Calculated properties

HSE06 gives the (111) surface of Sc₂CrH₆ in Fm3̄m (11.2 Å film) a theoretical band gap of 1.60 eV.
HSEsol gives the (100) surface of NbW3Mo6 in P21/m (14.9 Å film) a theoretical band gap of 0.00 eV.
LAK gives Li2CaBr4 in C2/m a theoretical band gap of 5.39 eV.
PBEsol gives Ag₂CuVTe₄ in P4̄2m a theoretical band gap of 0.41 eV.
r2SCAN gives the (110) surface of PuTe in Fm3̄m (8.7 Å film) a theoretical band gap of 0.00 eV.
r2SCAN gives LaVO₄ in I4₁/a a theoretical band gap of 3.51 eV. In experiments on LaVO4 (monoclinic monazite, P21/c), the band gap is 3.5 eV (powder).
r2SCAN predicts that the (010) surface of NbCoB₂ in Pnma (4.7 Å film) has a theoretical band gap of 0.00 eV.
HSE06 gives Ca₆Sc₂N₂Bi₃Sb in C2 a theoretical band gap of 0.31 eV.
PBEsol gives the (101̄0) surface of CdCo₂F₆ in P3̄1m (13.4 Å film) a theoretical band gap of 0.18 eV.
HSEsol predicts that the (110) surface of IrPtNi₃Al₅ in P4mm (6.2 Å film) has a theoretical band gap of 0.00 eV.
HSE06 gives the (001) surface of Ti₂NbPd₈ in C2/m (18.0 Å film) a theoretical band gap of 0.00 eV.
HSE06 gives the (112̄0) surface of K₃Cl₂I in P3̄m1 (11.4 Å film) a theoretical band gap of 4.52 eV.
HSE06 gives La₂Pd₆B in R3̄m a theoretical band gap of 0.00 eV.
HSE06 gives CaRu₄Sn₆ in I4̄2m a theoretical band gap of 0.00 eV.
r2SCAN predicts that Hf₃VSe₆Te₂ in Pm has a theoretical band gap of 0.00 eV.
HSEsol gives a (112̄0)-oriented film of MoRuGe (about 8 Å thick (on the ordered crystal's own axes)) a theoretical band gap of 0.00 eV.